DFT-LDA gives Al3InSb4 (P-43m) a formation energy of -0.14 eV per atom.

DFT (PBE) gives HfNbCN (P3m1) a formation energy of -1.09 eV per atom.

DFT (PBEsol) gives Ba2ZnN2 (I4/mmm) a formation energy of -0.53 eV per atom.

PET-OMat-S (machine-learned potential) predicts that TaRuRhAl (P4mm) has a formation energy of -0.67 eV per atom.

DFT (PBEsol) gives HfWC (P3m1) a formation energy of -0.45 eV per atom.

r²SCAN+SOC gives SrRh2 (Fd-3m) a formation energy of -0.28 eV per atom.

PET-OMAD-S (machine-learned potential) predicts that Sr3CaS4 (Pm-3m) has a formation energy of -2.19 eV per atom.

PET-OMat-S (machine-learned potential) predicts that Ca2PCl (R-3m) has a formation energy of -1.74 eV per atom.

r2SCAN meta-GGA gives TaMo3 (Cmmm) a formation energy of -0.07 eV per atom.

r2SCAN meta-GGA gives rutile IrO2 a formation energy of -0.95 eV per atom. Experimentally, it has a formation enthalpy of -57.4 kcal/mol (298 K).

DFT-LDA predicts that Nowotny–Juza LiZnN has a formation energy of -0.53 eV per atom. In experiments on it, the formation enthalpy is -137 kJ/mol (powder, high-temperature oxide melt drop solution calorimetry).

RPBE predicts that Ca2MoWO8 (I-4) (remark: doubtful: it includes the strain energy of another functional's geometry) has a formation energy of -2.53 eV per atom.

DFT (PBE) gives TaNb (P4/nmm) (remark: doubtful: it includes the strain energy of another functional's geometry) a formation energy of 0.01 eV per atom.

MACE-MPA-0 (machine-learned potential) predicts that AgNiSn2 (P-3m1) has a formation energy of -0.11 eV per atom.

DFT-LDA gives CaMg2P2 (P-3m1) a formation energy of -1.02 eV per atom.

DFT (PBE) gives Ba3PbSe4 (Pm-3m) a formation energy of -1.69 eV per atom.

PET-OMAD-S (machine-learned potential) gives In2AlPSb2 (I-4m2) a formation energy of -0.11 eV per atom.

DFT (PBEsol) predicts that Ga3BAs4 (P-43m) has a formation energy of -0.13 eV per atom.

MACE-MPA-0 (machine-learned potential) gives D022 VAl3 (I4/mmm) a formation energy of -0.27 eV per atom. In the lab, it shows a formation enthalpy of -111 kJ/mol (at 298 K, by calorimetry).

DFT (PBE) gives AlNiBN (P4/nmm) a formation energy of -0.33 eV per atom.

PET-MAD-S 1.6 (machine-learned potential) gives Mg2Sb (Fm-3m) a formation energy of -0.28 eV per atom.

DFT (PBEsol) gives Ti2CuAl (P4/mmm) a formation energy of -0.26 eV per atom.

DFT (PBEsol) gives HfTiC2 (P4/mmm) a formation energy of -0.90 eV per atom.

DFT (PBEsol) predicts that Cu3Al2GaO6 (C2/m) has a formation energy of -1.90 eV per atom.

r2SCAN meta-GGA gives WTiN (Pmn21) a formation energy of -0.91 eV per atom.

DFT (PBEsol) predicts that NbRuGa2 (I-4m2) has a formation energy of -0.24 eV per atom.

DFT (PBEsol) predicts that BaSrPd4As4 (Cmmm) has a formation energy of -0.79 eV per atom.

r2SCAN meta-GGA predicts that TaW7 (Im-3m) has a formation energy of -0.05 eV per atom.

RPBE+D3 gives LiSnP (P4/nmm) a formation energy of -0.08 eV per atom.

DFT (PBEsol) predicts that HfTaC2 (P-3m1) has a formation energy of -0.40 eV per atom.

DFT-LDA predicts that BePbSnSe3 (P3m1) (remark: doubtful: it includes the strain energy of another functional's geometry) has a formation energy of -0.35 eV per atom.

PET-OMAD-S (machine-learned potential) gives ZnTe (P63/mmc) a formation energy of -0.14 eV per atom. In experiments on ZnTe (zincblende, F-43m), the formation enthalpy is -120.5 kJ/mol, or -0.6244 eV/atom (298 K).